Computed values

DFT (LDA) gives calcite-type ScBO3 (R-3c) (on the lattice of InBO3) an electron effective mass of 1.43 m_e.
DFT-PBEsol predicts that cesium auride (Pm$\bar{3}$m) (at 1.5 gigapascals) has a Poisson's ratio (Hill average) of 0.315, a longitudinal speed of sound in a polycrystal of 2.072 km/s, a transverse speed of sound in a polycrystal of 1.077 km/s and an elastic Debye temperature of 111.9 K. Experimentally, CsAu (CsCl type, Pm-3m) at ambient pressure has a Debye temperature of 72 K (4.2 K, from recoil-free fraction relative to metallic Au, at 1 bar, 197Au Mössbauer spectroscopy).
DFT (LDA) predicts that sodium indate (R$\bar{3}$m) (ε$_{biax}$ = +1.2% in the (0001) plane) has an energy relative to the unstrained cell of 3.054 meV/atom and a mean in-plane stress, positive in tension of 3.332 GPa.
PBEsol+SOC gives rock-salt barium sulfide (at 0.5 gigapascals) a computed band gap of 1.97 eV. Measurements on BaS (rock salt, Fm-3m) at ambient pressure find a band gap of 3.8 eV (indirect).
DFT-PBEsol gives rock-salt lead telluride (Fm$\bar{3}$m) a Poisson's ratio (Hill average) of 0.246, a longitudinal speed of sound in a polycrystal of 3.132 km/s, a transverse speed of sound in a polycrystal of 1.817 km/s and an elastic Debye temperature of 186.6 K. Measurements on it find a Poisson's ratio of 0.28 (300 K, from measured sound speeds, ultrasonic pulse-echo), a longitudinal speed of sound of 2910 m/s (300 K, ultrasonic pulse-echo), a transverse speed of sound of 1610 m/s (300 K, ultrasonic pulse-echo) and a Debye temperature of 130 K (rock salt, 300 K).
DFT-PBEsol gives WZ gallium arsenide a volume of 22.7 Å³/atom. Experimentally, GaAs (F-43m) has a volume of 22.59 Å³/atom (diffraction).
HSE06@PBE gives ordered Ge$_{0.25}$Si$_{0.75}$ (P3m1) (-1.5% axial strain in the [0001] direction) a computed smallest direct gap of 1.178 eV.
optB88-vdW gives rhombohedral perovskite potassium niobate (at 4 gigapascals) a computed band gap of 2.03 eV.